trigonal elemental selenium (P3_221), biaxial ε∥ = +2.4%, (11-20) plane
functional: r²SCAN+rVV10
volume: 27.3 Å³/atom
expt.: unstrained Se (P3121): volume 27.26 Å³/atom (diffraction)